How well do first-principles methods describe TaPt2 (Cmcm)?

### Volume
| source | value | notes |
|---|---|---|
| PBE | 16.42 Å³/atom | calculated |
| r2SCAN+rVV10 | 15.95 Å³/atom | calculated |
| PBEsol | 15.85 Å³/atom | calculated |
| optPBE-vdW | 16.62 Å³/atom | calculated |
| AM05 | 15.74 Å³/atom | calculated |
| PET-MAD-S 1.6 (machine-learned potential) | 16.1 Å³/atom | calculated |
| MACE-MPA-0 (machine-learned potential) | 16.33 Å³/atom | calculated |
| SG4 | 15.82 Å³/atom | calculated |
| revTPSS | 15.82 Å³/atom | calculated |
| r2SCAN+SOC | 16.06 Å³/atom | calculated |
| HSE06 | 16.02 Å³/atom | calculated |
| OFR2 | 15.94 Å³/atom | calculated |
| r2SCAN | 16.11 Å³/atom | calculated |
| LDA | 15.65 Å³/atom | calculated |
| measured | 15.90 Å³/atom | diffraction |